{"formula": "Hf2ZrTiO8", "sg": "P2", "case": "under biaxial strain of +2% in the (001) plane", "xc": "DFT-PBEsol", "average volume per atom [Å³/atom]": 13.5}
{"formula": "SiO2", "sg": "P6222", "xc": "PBE+D3(BJ)", "average volume per atom [Å³/atom]": 13.8, "experiment": "volume = 13.23 Å³/atom (diffraction)"}
{"formula": "Li5Cl4Br", "sg": "Immm", "case": "external pressure of 10 GPa", "xc": "DFT-PBEsol", "average volume per atom [Å³/atom]": 14.0}
{"formula": "Cd2MgSe3", "sg": "P3m1", "case": "under uniaxial strain of +1.5% in the [1-100] direction", "xc": "DFT-PBEsol", "average volume per atom [Å³/atom]": 27.5}
{"formula": "LiGaO2", "sg": "P4/mmm", "case": "under uniaxial strain of -0.8% in the [001] direction", "xc": "DFT (LDA)", "average volume per atom [Å³/atom]": 7.9, "experiment": "unstrained LiGaO2 (Pna21): volume = 10.75 Å³/atom (diffraction)"}
{"formula": "LuNi4P2", "sg": "P42/mnm", "case": "under biaxial strain of +1.5% in the (100) plane", "xc": "DFT-PBEsol", "average volume per atom [Å³/atom]": 12.4}
{"formula": "RuPd3Si8", "sg": "C2/m", "case": "external pressure of 4.5 GPa", "xc": "DFT-PBEsol", "average volume per atom [Å³/atom]": 15.1}
{"formula": "tetragonal gamma-LiAlO2", "xc": "PET-MAD-S 1.6+D3(BJ) (machine-learned potential)", "average volume per atom [Å³/atom]": 10.2, "experiment": "volume = 10.52 Å³/atom (diffraction)"}